DFT results

formula  symmetry  system  lab value  method  remark  result
PdNiVTi₅  Pmm2  (100) biaxial strain, ε = +1.5%  -  DFT-PBEsol  -  lowest q = 0 optical phonon frequency ν_opt (minus sign if imaginary) 142.3 cm^-1
Au2Ga2Se3S  Pm  on the lattice of Au2Al2Se3S  -  DSH  -  theoretical energy band gap 2.2 eV
SnCu₂Br₆  R3̄  8 GPa  -  vdW-DF2  without LO-TO splitting  ω_max(Γ) 193 cm^-1
Ga₉NAs₈  P31m  -  -  GFN1-xTB (tight binding)  -  atomic volume 23 Å3/atom
zincblende indium(III) nitride  -  (001) biaxial strain, ε = -1.6%  unstrained InN (P63mc): volume 15.39 Å³/atom (diffraction)  SCAN0  -  atomic volume 15 Å3/atom
CoVSi  F4̄3m  -  -  MS2  -  theoretical energy band gap 1.0 eV
nickel monosilicide  Pmmn  sheared by +3% between the [010] and [100] axes  -  AM05  -  electronic density of states near the Fermi level (within about 0.2 eV) 0.283 states/eV per atom; average vF 5.699 10⁵ m/s
InSc₃Cd₂O₈  R3̄m  -3.6% (0001) biaxial strain, out-of-plane dimension fixed  -  revM11  -  theoretical energy band gap 10.0 eV
NaKAsH  P3m1  -  -  r2SCAN+D3(BJ)-ATM  -  formation energy from the elements -0.5 eV atom⁻¹
GdIrSi3  I4mm  -  -  DFT-r2SCAN  -  lowest q = 0 optical phonon frequency ν_opt (minus sign if imaginary) 97.74 cm^-1
Zn₂SiSeS₃  P1  -  -  PET-OMAD-S (machine-learned potential)  -  Voigt–Reuss–Hill shear modulus 29.36 GPa; polycrystalline Young's modulus (Hill) 73.22 GPa; Hill-averaged Poisson ratio 0.247; polycrystalline longitudinal sound velocity 4.725 km/s; aggregate shear-wave velocity VS 2.739 km/s; Debye temperature ΘD from the average sound velocity 332.1 K
gallium tantalate  Cmmm  +3% axial strain along [100] at fixed cross-section  -  DFT-HSE06  -  theoretical lowest direct band-gap energy E_dir 3.432 eV